First-principles data

## Fe₂Pt₃Co₃ in #99, +2.4% biaxial strain in the (001) plane, other dimensions held
MACE-MPA-0 (machine-learned potential) results
E_strain: 21.17 meV atom⁻¹
average of the two in-plane principal stresses (tension taken as positive): 10.03 GPa

## InAuSb₂ in #160
PBE results
bulk modulus B: 45 GPa

## CuPt-ordered Ga2PAs in R3m
PBE0 results
theoretical min. direct gap: 2.607 eV
lab value: GaP0.5As0.5 (alloy, F-43m): smallest direct gap = 2.04 eV (polycrystal, 1e+17 carriers per cm³, 300 K, electroreflectance)

## bismuth in #194
LDA results
volume: 29.2 Å³/atom
lab value: Bi (R-3m): volume = 35.39 Å³/atom (diffraction)

## CsRb3H2Br2 in I4/mmm
HSE06@PBE results
theoretical min. direct gap: 3.898 eV

## ZrMoS4 in P3m1
rev-vdW-DF2 results
volumetric mass density: 4.341 g/cm^3
mean nearest-neighbor separation: 2.494 Å
unit cell dimension a: 3.448 Å
c-axis length: 23.43 Å
mean Mo-site bond distance (CN = 6): 2.463 Å

## Zr₂CO in #123
PBE results
volumetric mass density: 6.958 g/cm^3
mean nearest-neighbor separation: 2.318 Å

## ZrPtGe in #216
PBE results
formation energy per atom: -1.01 eV/atom